First-principles data

According to LDA, hexagonal ordered Ge0.25Si0.75 (space group P-6m2) (-3% biaxial strain in the (0001) plane) has a volume of 19.3 A^3/atom.
At the LDA level, trigonal ordered Sn0.6Ge0.4Se2 (space group P-3m1) shows a volume of 23.7 A^3/atom.
According to HSE06, orthorhombic Ba2O3Zn (space group Immm) has a volume of 17.5 A^3/atom. In the lab, Ba2O3Zn (C2/c) shows a volume of 17.36 Å³/atom (diffraction).
According to rev-vdW-DF2, RuPt2Zn (space group I-4m2) has a volume of 14.5 A^3/atom.
According to PBEsol, rock-salt ZrN (space group Fm-3m) (-0.8% biaxial strain in the (110) plane) has a volume of 11.7 A^3/atom. Experimentally, unstrained ZrN (Fm-3m) has a volume of 11.99 Å³/atom (diffraction).
At the r²SCAN+D3(BJ)-ATM level, monoclinic In2N4ScY (space group C2/m) shows a volume of 12.7 A^3/atom.
At the LDA level, MgZn3Se3Te (space group Amm2) (+1.5% biaxial strain in the (001) plane) shows a volume of 24.5 A^3/atom.
According to vdW-DF-cx, CaMg3O4 (space group Cmmm) has a volume of 10.7 A^3/atom.
According to optB88-vdW, tetragonal AlCuIn4Te8 (space group P-42m) has a volume of 35.2 A^3/atom.
At the r²SCAN+SOC level, monoclinic AlInSe3 (space group Cc) shows a volume of 27.7 A^3/atom.
According to PBEsol, inverse perovskite Ca3OSn has a volume of 21.8 A^3/atom. Experimentally, it has a volume of 22.59 Å³/atom (diffraction).
At the SevenNet-0 (machine-learned potential) level, CuAlC4N4 (space group P-43m) shows a volume of 20.5 A^3/atom.
According to OFR2, tetragonal Al5CoY (space group P4/mmm) (+2% uniaxial strain along [100]) has a volume of 17.1 A^3/atom.
According to PET-OMAD-S+D3(BJ) (machine-learned potential), tetragonal CdMg2O4Zn (space group I-42m) has a volume of 12.6 A^3/atom.
According to HSE06, orthorhombic NbNi (space group Pmma) has a volume of 13.9 A^3/atom.
According to r2SCAN, monoclinic InN6Y5 (space group P2/m) (+2.4% biaxial strain in the (010) plane) has a volume of 14.9 A^3/atom.
At the r2SCAN level, rhombohedral Mg2Pb2S3Se (space group R3m) shows a volume of 29.0 A^3/atom.
At the rigid-ion Morse (force field) level, trigonal Mg5O6Zn (space group P31m) shows a volume of 12.0 A^3/atom.
According to r2SCAN, hexagonal Ir3V (space group P6_3/mmc) has a volume of 13.8 A^3/atom. As measured, Ir3V (Pm-3m) has a volume of 13.85 Å³/atom (diffraction).
According to vdW-DF3-opt1, cubic AlIrLiTa (space group F-43m) (at 12 GPa) has a volume of 13.6 A^3/atom.
According to HSE03, tetragonal SiTiZr (space group I4/mmm) has a volume of 17.4 A^3/atom.
According to HSE06, SiO2 (space group C2) (-1.6% biaxial strain in the (010) plane) has a volume of 15.0 A^3/atom. When unstrained SiO2 (P3221) is measured, the volume is 12.54 Å³/atom (diffraction).
According to PBEsol, monoclinic C2NbTi3 (space group Pm) has a volume of 13.1 A^3/atom.
According to SevenNet-0 (machine-learned potential), Pd4AuSn (space group C2/m) (+1.5% uniaxial strain along [001]) has a volume of 16.8 A^3/atom.